Calculated properties

crystal; space group; system; method; remark; result; measured
TiCo5; Cm; -; DFT-PBEsol; -; bulk modulus 218 GPa; -
monoclinic Mo2NbSe8V; P2/m; -; DFT-PBEsol; -; density of states within about 0.4 eV of the Fermi level 0.704 states/eV per atom; -
hexagonal TeO3 (tellurium(VI) oxide); P6322; -; DFT-HSE06; -; computed band gap 1.84 eV; TeO3 (R-3c): optical gap = 3.1 eV (at an unstated temperature, by diffuse reflectance)
tetragonal Ge2NpPt2; I4/mmm; -; HISS; "not the ground state; doubtful: it relaxed to a cell whose proportions differ from the given one's by over 8%"; volume 18.9 Å³ per atom; -
Au5Sn; R32; +1.5% biaxial strain in the (0001) plane; DFT-HSE06; -; volume 18.6 Å³ per atom; unstrained Au5Sn (R32): volume = 17.88 Å³/atom (diffraction)
tetragonal Na4NpO5; I4/m; -; DFT-PBEsol; -; "density 5.223 g/cm³; mean distance to the nearest neighbour 2.160 Å; lattice constant a 7.532 Å; lattice constant c 4.584 Å; mean distance from the Na site to its 6 nearest neighbours 2.437 Å"; a = 7.515, c = 4.597 Å (β)
Pd6AuCu; P4/mmm; -; MACE-MPA-0 (machine-learned potential); -; bulk modulus 151 GPa; -
monoclinic ordered Mg0.5Cd0.25Zn0.25S; Cm; -; DFT-r2SCAN; -; volume 22.4 Å³ per atom; -
tetragonal NbO (niobium(II) oxide); P4/nmm; -; vdW-DF3-opt2; -; "density of states within about 0.2 eV of the Fermi level 0.729 states/eV per atom; mean Fermi velocity 3.388 10⁵ m/s"; -
rhombohedral ordered Sn0.5Ge0.5S; R-3m; -; WC; doubtful: it includes the strain energy of another functional's geometry; energy of formation -0.36 eV per atom; -
orthorhombic Al2CoO8Te; Cmmm; -; LAK; -; net moment 0.08 μB per atom; -
orthorhombic FeSi2 (iron disilicide); Cmce; under biaxial strain of +1.5% in the (100) plane; DFT-HSE06; -; mean electron mass 2.81 electron masses; -